V2SSeTe2 (P3m1, no. 156) / PBE+D3(BJ) / formation energy per atom -0.6 eV/atom
Sn2S2SeTe (P3m1, no. 156) / PBE+D3(BJ) / a 3.794 Å / c-axis lattice parameter 12.14 Å / ρ_calc 5.574 g cm⁻³ / mean nearest-neighbour distance 2.690 Å / average nearest-neighbor distance around Sn (CN = 6) 2.724 Å
CdCl2, two-dimensional structure / rev-vdW-DF2 / CBM depth below vacuum 4.3 eV
CdMgZn2S4 (P-42m) / DFT-PBE / CBM effective mass 0.18 m₀
Co2PdPtNi4 (P2/m, no. 10), 2/2 SL / DFT-PBEsol / average nearest-neighbor distance around Pt (CN = 12) 2.549 Å / average nearest-neighbor distance around Pd (CN = 12) 2.545 Å
chalcopyrite ZnSnAs2 / DFT-r2SCAN / ρ_calc 5.480 g cm⁻³ / mean nearest-neighbour distance 2.505 Å / a 5.864 Å / c-axis lattice parameter 11.77 Å / average nearest-neighbor distance around As (CN = 4) 2.545 Å; vs experiment: density 5.53 g/cm³ (chalcopyrite, pycnometric), a = 5.851, c = 11.704 Å (chalcopyrite, 298 K)
CoNi3Si8 (C2/m, no. 12) / DFT (LDA) / average nearest-neighbor distance around Si (CN = 4) 2.306 Å
tetragonal rutile SnO2 / DFT (LDA) / calculated bandgap 1.1 eV; vs experiment: band gap 3.6 eV (300 K, optical)
Hg2Zn2Se2TeS (P3m1, no. 156), 1/1 SL / PET-OMat-S+D3(BJ) (machine-learned potential) / elastic constant C44 15.15 GPa / VRH Poisson's ratio 0.357 / longitudinal sound speed in the polycrystalline material 3.316 km/s / polycrystalline transverse sound velocity 1.562 km/s / θ_D^el 176.0 K
Mn2Fe2Pt2CoNi (Pm), 1 + 1 superlattice / LDA (VWN) / spin polarisation of the electronic states near the Fermi level -4.75 % / largest local magnetic moment (spin contribution) 2.492 μ_B
Cd3SSeTe (Cm, no. 8) / PET-OMat-S (machine-learned potential) / formation energy per atom -0.6 eV/atom
Li2BrCl (R-3m), 1 + 1 superlattice / revPBE+D3(BJ) / atomic volume 18 A^3/atom